PET-MAD-S 1.6 (machine-learned potential) gives trigonal Ba2SbNbS6 (P-3m1, trigonal) a lowest optical phonon at the zone centre (negative if imaginary) of -70.12 cm⁻¹. CHGNet 0.3.0 (machine-learned potential) gives rhombohedral lanthanum ferrite (ε_biax = -1.5% in the (0001) plane) an energy relative to the unstrained cell of 4.586 meV/atom and a mean in-plane stress, positive in tension of -3.962 GPa. PBE+D3(BJ) predicts that trigonal ordered Hf0.5Ti0.5S2 (P-3m1, trigonal) (ε_biax = +2% in the (0001) plane) has a volume of 20.6 Å³/atom. DFT (LDA) predicts that Mn2Ni4ZnGe (C2/m) (-1.2% uniaxial strain along [001]) has a calculated band gap of 0.00 eV. DFT-r2SCAN predicts that Cd3MnTe4 (Pmm2) has a lattice constant a of 4.595 Å, a lattice constant b of 9.198 Å, a lattice constant c of 6.488 Å, a density of 5.466 g/cm³ and a mean distance to the nearest neighbour of 2.788 Å. rev-vdW-DF2 gives hexagonal BN (boron nitride) (P-6m2, hexagonal) (ε_biax = +2% in the (0001) plane) a strain normal to the (0001) plane of -0.038 %. DFT-PBE gives Nd2Zn3Tl3 (Pmmm) (-1.6% biaxial strain in the (010) plane) a lattice constant a of 4.445 Å, a lattice constant b of 4.789 Å, a lattice constant c of 9.239 Å, a density of 9.269 g/cm³, a mean distance to the nearest neighbour of 3.181 Å and a shortest distance from Zn to its first shell of neighbours of 3.153 Å. DFT-PBE predicts that half-Heusler ZrCoBi (under biaxial strain of +4.5% in the (110) plane, other dimensions fixed) (remark: doubtful) has a mean electron effective mass of 1.85 m_e. DFT (LDA) gives a 2D form of Sb2SeTe2 (remark: doubtful) an ionization energy of 5.57 eV. DFT-r2SCAN gives monoclinic TaVO5 (Pm, monoclinic) (at 4.5 GPa) (remark: doubtful) a shortest distance from O to its first shell of neighbours of 1.667 Å and a longest distance from O to its first shell of neighbours of 2.107 Å. r2SCAN+SOC gives tetragonal PbSiGe2 (P-4m2, tetragonal) (remark: doubtful) a density of states within about 0.2 eV of the Fermi level of 0.076 states/eV per atom. DFT-PBE gives tetragonal HfOF2 (hafnium oxydifluoride) (P4/mmm, tetragonal) (at 3 GPa) a volume of 16.9 Å³/atom. GFN1-xTB (tight binding) gives a 2D form of B2PN (uniaxial Δa/a0 = -1.6%, with a the shortest lattice vector) a hole mass (harmonic mean over directions) of 0.338 m_e, an energy relative to the unstrained cell of 4.900 meV/atom and a uniaxial stress, positive in tension of -2.729 N/m. In experiments on InSb0.5As0.5 (alloy, zinc blende, F-43m), the band gap is 0.11 eV (film, 5 K, magneto-infrared transmission). LDA (VWN) gives trigonal ordered InSb0.5As0.5 (P3m1, trigonal) a calculated band gap of 0.00 eV. PBE+D3(BJ) gives Hf2ZrSe6 (P-3m1) (+2.4% biaxial strain in the (0001) plane) a lattice constant a of 3.812 Å, a lattice constant c of 18.01 Å, a density of 6.755 g/cm³, a mean distance to the nearest neighbour of 2.691 Å, a shortest distance from Hf to its first shell of neighbours of 2.687 Å and a longest distance from Hf to its first shell of neighbours of 2.687 Å. mBJ gives monoclinic Y6ScInN8 (C2/m, monoclinic) a hole mass (harmonic mean over directions) of 0.712 m_e. PBEsol+D3(BJ) predicts that a sheet of In3Al2GaSe6 (+0.75% biaxial strain in its plane) (remark: doubtful) has an electron affinity of 4.23 eV. revPBE predicts that trigonal AgInPCl (P3m1, trigonal) (under biaxial strain of +4.5% in the (10-10) plane, other dimensions fixed) has an energy relative to the unstrained cell of 27.52 meV/atom and a mean in-plane stress, positive in tension of 2.885 GPa. DFT-PBEsol predicts that tetragonal NaInTe2 (I4/mcm, tetragonal) has a mean electron effective mass of 0.23 m_e. DFT-r2SCAN gives tetragonal SrAuSi3 (I4mm, tetragonal) (ε_biax = +1.5% in the (001) plane) a volume of 19.7 Å³/atom. DFT (LDA) predicts that rhombohedral InNbS4 (R-3m, rhombohedral) (at 20 GPa) has a volume of 15.4 Å³/atom. PET-MAD-S 1.6 (machine-learned potential) predicts that K2Pb2PSb (P3m1) has a bulk modulus of 24 GPa. PET-MAD-S 1.6 (machine-learned potential) predicts that a 2D form of HfSSe (strained +2.25% along both in-plane axes) has a lowest optical phonon at the zone centre (negative if imaginary) of 113.5 cm⁻¹. DFT (LDA) gives a 2D form of NbSnTe4 a density of states within about 0.2 eV of the Fermi level of 0.359 states/eV per atom.